Computed values

[DFT (PBEsol)] trigonal Cd₂CaP₂ (space group P-3m1), 3 GPa: lattice parameter along the a axis = 4.201 Å, unit cell dimension c = 6.797 Å, density = 5.224 g/cm^3, mean distance to the closest neighbouring atom = 2.640 Å, shortest Cd nearest-neighbour distance = 2.574 Å, longest Cd–neighbour distance in the first coordination sphere = 3.070 Å [experiment: Cd2CaP2 (CaAl2Si2 type, P-3m1) at ambient pressure: density 4.87 g/cm³ (X-ray density, X-ray diffraction); Cd2CaP2 (P-3m1) at ambient pressure: a = 4.277, c = 7.031 Å (diffraction)]
[DFT (PBEsol)] trigonal LaScO₃ (lanthanum scandate) (space group P3m1): lattice parameter along the a axis = 3.679 Å, unit cell dimension c = 5.780 Å, density = 5.681 g/cm^3, mean distance to the closest neighbouring atom = 2.180 Å, shortest La nearest-neighbour distance = 2.333 Å, longest La–neighbour distance in the first coordination sphere = 2.733 Å [experiment: LaScO3 (perovskite, Pnma): density 5.786 g/cm³ (from unit-cell volume)]